DFT-PBEsol gives TiVO4 [P-421m] a volume per atom of 10.0 Å³ per atom.
DFT (LDA) predicts that Pb₂ZnN₂ [I4/mmm, no. 139] (at 5 GPa) has a volume per atom of 16.2 Å³ per atom.
PBE+D3(BJ) gives AlTaS₄ [P6̄m2, no. 187] a volume per atom of 17.8 Å³ per atom.
DFT (LDA) predicts that Ru [Fm-3m] has a volume per atom of 13.1 Å³ per atom. Experiment gives Ru (P63/mmc) a volume of 13.55 Å³/atom (diffraction).
MACE-MPA-0 (machine-learned potential) predicts that ZrNbTi2O8 [C222] (+1.6% biaxial strain in the (010) plane) has a volume per atom of 13.3 Å³ per atom.
DFT-PBE predicts that ordered ZnS₀.₅Se₀.₅ [P4̄m2, no. 115] has a volume per atom of 21.8 Å³ per atom.
DFT-PBEsol gives NiAs-type TiAs [P63/mmc] (+0.8% biaxial strain in the (0001) plane) a volume per atom of 17.3 Å³ per atom.
DFT-PBEsol predicts that MgLaLuS4 [I4mm] has a volume per atom of 21.5 Å³ per atom.
SevenNet-0 (machine-learned potential) predicts that Cs2LiGaCl6 [Fm-3m] has a volume per atom of 27.1 Å³ per atom.
DFT-PBEsol gives CuGaO₂ (copper gallium oxide) [P3m1, no. 156] a volume per atom of 11.9 Å³ per atom. When CuGaO2 (R-3m) is measured, the volume is 11.32 Å³/atom (diffraction).
DFT-PBE gives Pb₂HfSnO₆ [Fm3̄m, no. 225] a volume per atom of 14.2 Å³ per atom.
MACE-MPA-0 (machine-learned potential) predicts that ordered Zn₀.₅Hg₀.₅S₀.₅Te₀.₅ [P4/mmm, no. 123] has a volume per atom of 23.8 Å³ per atom.
PBE+D3(BJ) predicts that HfPtS₄ [P2/m, no. 10] (+1.6% uniaxial strain along [001]) has a volume per atom of 20.0 Å³ per atom.
DFT-PBE gives Te₂MoO₉ [Cmmm, no. 65] a volume per atom of 15.0 Å³ per atom.
rev-vdW-DF2 predicts that t-zirconium oxide has a volume per atom of 11.4 Å³ per atom. In experiments on it, the volume is 11.16 Å³/atom (diffraction).
DFT-PBEsol gives ordered Mg₀.₅Zn₀.₅SnO₃ [R3, no. 146] (+0.75% biaxial strain in the (0001) plane) a volume per atom of 11.5 Å³ per atom.